First-principles data

Formula	Symmetry	Functional	V/N [Å³ per atom]	expt.
Cs2PbO2	P-1, no. 2	r²SCAN+rVV10	27.6	-
α-B	R-3m, no. 166	DFT (r2SCAN)	7.2	volume 7.32 Å³/atom (diffraction)
PbZrO4	P2/c, no. 13	DFT (r2SCAN)	13.1	-
NbMnSi	P-62m, no. 189	DFT (r2SCAN)	14.4	volume 14.07 Å³/atom (diffraction)
Nb5Te4	I4/m, no. 87	r²SCAN+rVV10	21.9	volume 21.63 Å³/atom (diffraction)
Ba4Ti3O10	Fmm2	hybrid DFT (HSE06)	13.9	-
Sr2CaMoO6	P21/c	DFT (r2SCAN)	13.8	volume 13.79 Å³/atom (diffraction)
CdIn2Se2S2	F-43m	DFT (r2SCAN)	25.0	-
Cu2ZnO4	I41/amd, no. 141	hybrid DFT (HSE06)	11.2	-
ordered Sr0.5Ca0.5F2	P4/mmm, no. 123	r²SCAN+rVV10	14.6	-
SrMgCo(PO4)2	P-1, no. 2	r²SCAN+U	11.8	-
CuCdAlS3	C2221, no. 20	DFT (r2SCAN)	20.5	-